We ran RPBE on the titanium niobium tantalum carbide TiNb2TaC4 in P2/m and found that its density of states within about 0.4 eV of the Fermi level is 0.337 states/eV per atom. We ran HSE06 hybrid DFT on tantalum on the germanium site (Ta_Ge) in ordered HfGe0.5Si0.5O4 in I-4m2 (1 in 4) and found that its theoretical widest gap near the Fermi level is 4.678 eV, its theoretical gap between filled and empty levels is 1.368 eV, its net spin moment of the cell is 1 μB and its largest spin moment on one atom is 0.251 μB. We ran r2SCAN meta-GGA on ordered In0.25Ga0.5Al0.25P in Cm and found that its lattice constant a is 14.62 Å, its lattice constant b is 3.925 Å, its lattice constant c is 6.797 Å and its β of the conventional cell is 117.6 °. When the (11-20) surface of AlB2-type ZrB2 (6.3 Å film) is calculated with RPBE, the theoretical band gap is 0.00 eV. When ordered CdSe0.375S0.125Te0.5 in P3m1 is calculated with PBEsol+D3 (remark: doubtful: it includes the strain energy of another functional's geometry), the energy of mixing from Cd2SeTe and Cd2STe in the P3m1 structure is -0.557 meV/atom. When the (100) surface of CoNiGeSi in P2_1 (9.0 Å film) is calculated with MACE-MPA-0 (machine-learned potential), the surface energy is 1.02 J/m2. When the (11-20) surface of ordered Sc0.5Ga0.5N in R-3m (4.6 Å film) is calculated with GGA-PBE (remark: doubtful: it includes the strain energy of another functional's geometry), the surface energy is 2.25 J/m2. We ran GGA-PBE on the (100) surface of SnSiGe2 in C2/m (20.5 Å film, hydrogen-capped) and found that its distance between the film's outermost nuclei other than H is 17.98 Å and its shortest distance between two atoms other than H is 2.417 Å. We ran r2SCAN meta-GGA on a neutral iridium monovacancy (V_Ir) in tungsten iridium oxide WIrO4 in I4_1md (24-atom cell, from the pure elements) and found that its formation energy is -1.87 eV. We ran SevenNet-0 (machine-learned potential) on the (100) surface of copper tin oxide CuSnO2 in I4mm (5.8 Å film) and found that its surface energy is 0.56 J/m2. When a neutral carbon monovacancy (V_C) (next to 1 Nb, 4 Ta and 1 Ti) in titanium tantalum niobium carbide TiTaNbC3 in I4mm (30-atom cell) is calculated with GGA-PBE, the density of states within about 0.4 eV of the Fermi level is 0.324 states/eV per atom. We ran DFT-LDA on intermetallic Ta2NbWAl12 in Pmmm and found that its density of states within about 0.4 eV of the Fermi level is 0.243 states/eV per atom. When a nanosheet of ordered AsSbSe0.5S2.5 is calculated with GGA-PBEsol, the formation energy is -0.18 eV/atom. We ran GGA-PBE on Si3CGe2 in P3m1 and found that its density of states within about 0.2 eV of the Fermi level is 0.133 states/eV per atom. When the (100) surface of vanadium rhodium cobalt germanide V2RhCoGe2 in Pmn2_1 (3.7 Å film) is calculated with GGA-PBE (remark: doubtful: it includes the strain energy of another functional's geometry), the surface energy is 1.76 J/m2. We ran GGA-PBE on a neutral H interstitial in TaNbC2 in P3m1 (36-atom cell) and found that its density of states within about 0.4 eV of the Fermi level is 0.391 states/eV per atom. When the (110) surface of intermetallic PtNiAl2 in Pmmm (4.2 Å film) is calculated with GGA-PBE, the mean distance to the nearest neighbour is 2.505 Å, the distance between the film's outermost nuclei is 2.205 Å and the shortest distance between two atoms is 2.470 Å. We ran GGA-PBEsol on the manganese zinc sulfide MnZnS2 in P3m1 (remark: not the ground state) and found that its volume is 20.2 Å³/atom. When GeSnSi2O8 in P2/m is calculated with r2SCAN meta-GGA, the hole mass (harmonic mean over directions) is 1.331 m_e, the shear modulus (Hill average) is 159.4 GPa, the Young's modulus (Hill average) is 399.6 GPa, the highest zone-centre vibration of the computed cell is 922.5 cm⁻¹ and the energy of mixing from GeSi3O8 and GeSn3O8 in the P2/m structure is 75.83 meV/atom. When a neutral Ge vacancy (site 5 of 9) in SnGe9 in Cm (30-atom cell) is calculated with GGA-PBEsol, the mean outward shift of the defect site's first shell of neighbours is -0.349 Å and the largest shift of a host atom is 0.404 Å. We ran GGA-PBEsol on zinc-blende GaN in F-43m and found that its lattice constant a is 4.496 Å, its density is 6.118 g/cm³, its mean distance to the nearest neighbour is 1.947 Å and its mean distance from N to its 4 nearest neighbours is 1.947 Å. In experiments on it, a = 4.52 Å (cubic, 300 K) and the density is 6.095 g/cm³ (zincblende). We ran DFT-LDA on a nanosheet of indium sulfide InS in P6_3/mmc (1 layer) and found that its theoretical smallest direct gap is 1.838 eV. As measured, bulk InS (Pnnm) has a smallest direct gap of 2.44 eV (single crystal, 300 K, optical measurements). When the (100) surface of alpha-cristobalite SiO2 in P4_12_12 (7.6 Å film) is calculated with GGA-PBEsol, the ionization energy is 8.04 eV. In experiments on SiO2 (amorphous), the ionisation energy is 9.4 eV. When the (11-20) surface of ordered Cd0.25Hg0.25Zn0.5S in P3m1 (8.0 Å film) is calculated with HSE06@PBE, the theoretical band gap is 2.56 eV.